DFT results

Q: What does r2SCAN give for SrCa2Cr3Ni3P6 [F222, #22] (external pressure of 3 GPa)?
A: The theoretical band gap is 0.0 eV.

Q: What does PET-OMAD-S+D3(BJ) (machine-learned potential) give for CsYHgSe3 [Cmcm, #63]?
A: The V/N is 28 Å3/atom.
Experimentally, it has a volume of 30.65 Å³/atom (153 K, diffraction).

Q: What does r²SCAN+rVV10 give for ZnCdMnNbO6 [P1, #1] (ferromagnetically ordered) (remark: doubtful: it includes the strain energy of another functional's geometry)?
A: The formation energy from the elements is -2.1 eV per atom.

Task: estimate the PBEsol result for In4GaAsSb4 [Imm2, #44] ((001) biaxial strain, ε = +1.6%) (remark: doubtful).
Answer: energy difference ΔE with respect to the unstrained lattice 2.960 meV atom⁻¹

Q: What does rVV10 give for CH4N2Se [Pmc2_1, #26]?
A: The CBM effective mass is 2.07 m_0.

Task: estimate the vdW-DF2 result for V2MoGe6 [C222, #21].
Answer: V/N 17 Å3/atom

Task: estimate the r2SCAN result for SnGe5Se5Te [P3m1].
Answer: theoretical direct band gap 0.613 eV

Task: estimate the HSE06 result for CSe2 [Cmce] (remark: doubtful: it includes the strain energy of another functional's geometry).
Answer: formation energy from the elements 0.7 eV per atom

Task: estimate the PET-OMat-S (machine-learned potential) result for PdSn3 [Pmmn] (remark: doubtful: it relaxed to a cell whose proportions differ from the given one's by over 8%).
Answer: formation energy from the elements -0.2 eV per atom

Task: estimate the HSE06+D3 result for CH4 (methane) [I-43m, #217] (external pressure of 1 GPa) (remark: without LO-TO splitting).
Answer: highest phonon wavenumber at q = 0 (without LO–TO splitting) 3181 cm^-1

Task: estimate the PET-MAD-S 1.6 (machine-learned potential) result for LaTiNO2 [I2_12_12_1, #24] ((001) biaxial strain, ε = +1%).
Answer: V/N 12 Å3/atom

Q: What does PBEsol give for Co2Ru4Ni6Cu3 [C2/m, #12] (-2.25% uniaxial deformation along [010], cell otherwise fixed)?
A: The theoretical band gap is 0.0 eV.

Q: What does PET-OMAD-S (machine-learned potential) give for ZrNbV4 [Cm, #8]?
A: The Hill shear modulus is 14.37 GPa, the VRH-averaged elastic modulus E is 41.73 GPa, the Poisson's ratio from the Hill-averaged bulk and shear moduli is 0.452, the speed of sound (longitudinal, polycrystalline) is 4.818 km/s, the transverse wave speed cT in a polycrystalline solid is 1.430 km/s and the θD from the mean sound velocity is 195.6 K.

Q: What does PBEsol give for CuGe4Se3Te2 [I4mm, #107] (external pressure of 4 GPa)?
A: The electronic DOS in a window of about ±0.2 eV centered on the Fermi energy is 0.345 states/eV per atom.

Task: estimate the PBEsol result for TiAg [Imma].
Answer: electronic DOS in a window of about ±0.4 eV centered on the Fermi energy 1.362 states/eV per atom, spin polarization near EF -0.34 %, largest local magnetic moment (spin contribution) 0.394 μ_B and total energy with respect to the R-3m-ordered phase 7.930 meV atom⁻¹

Q: What does HSE06 give for Zr6Zn7 [R-3m, #166]?
A: The formation energy from the elements is -0.2 eV per atom.